DFT results

With DFT-LDA, we obtain for MnTh2N3 [#12] an electronic DOS in a window of about ±0.4 eV centered on the Fermi energy of 0.427 states/eV per atom. Calculations on In3P2As [#156] (-1.5% equibiaxial strain in (0001)) with PBEsol+D3(BJ) (remark: doubtful: the gap is so narrow that the bands may be crossed or inverted) yield a calculated band gap of 0.1 eV. Calculations on Al2CoFe [#225] with MACE-MPA-0 (machine-learned potential) yield an E_form of -0.5 eV/atom. With MACE-MPA-0 (machine-learned potential), we obtain for RbScPBr [R3m] an atomic volume of 28 Å^3/atom. With PW91, we obtain for HfNi6Ge3Si3 [P-6m2] (-2.25% biaxial strain in the (0001) plane) an electronic DOS in a window of about ±0.4 eV centered on the Fermi energy of 0.570 states/eV per atom. With GGA-PBE, we obtain for MnNbN [#119] a total magnetic moment per atom of 0.9 μB per atom. With GGA-PBE, we obtain for Sn2LaNbO6 [P4/mmm] an E_form of -1.8 eV/atom. With GGA-PBE, we obtain for CoAg [P63/mmc] (spins ferromagnetic) a total magnetic moment per atom of 0.9 μB per atom. Calculations on B2 AlCo [#221] (at the lattice parameters of CoFe) with GGA-PBEsol yield an electronic DOS in a window of about ±0.2 eV centered on the Fermi energy of 0.382 states/eV per atom, an average v_F of 3.066 10⁵ m/s, a Hill shear modulus of 136.0 GPa, a polycrystalline Young's modulus (Hill) of 337.6 GPa, a stiffness matrix element C11 of 353.2 GPa and a stiffness matrix element C12 of 150.1 GPa. In the lab, unstrained AlCo (B2, Pm-3m) shows a Young's modulus of 294 GPa. With PBE+D3(BJ), we obtain for PtSn3S8 [#12] a m_h* (harmonic average over directions) of 0.717 m_0. With r²SCAN, we obtain for NbTi3Hf2N6 [#12] (-1% equibiaxial strain in (001)) an atomic volume of 10 Å^3/atom. Calculations on MnLiNBr [#187] (4 GPa) with PBE+D3(BJ) yield an atomic volume of 12 Å^3/atom. With GGA-PBEsol, we obtain for Sn4Cu3Au4Pd [#12] (1.5 GPa) a calculated band gap of 0.0 eV. With GGA-PBEsol, we obtain for diamond-cubic Ge [Fd-3m] a polycrystalline longitudinal sound velocity of 5.014 km s⁻¹, a polycrystalline transverse sound velocity of 3.011 km s⁻¹ and a Debye temperature from elastic wave velocities of 348.7 K. In the lab, it shows a longitudinal speed of sound of 5400 m/s (low frequency), a transverse speed of sound of 3.26 km/s and a Debye temperature of 378 K (diamond). Calculations on ScAgSSe [#9] with DFT-LDA yield a calculated band gap of 1.5 eV. With MACE-MPA-0 (machine-learned potential), we obtain for LaBN2 [P-1] (-1.5% biaxial strain in the (010) plane) an atomic volume of 13 Å^3/atom. Experiment gives unstrained LaBN2 (P-1) a volume of 12.64 Å³/atom (diffraction).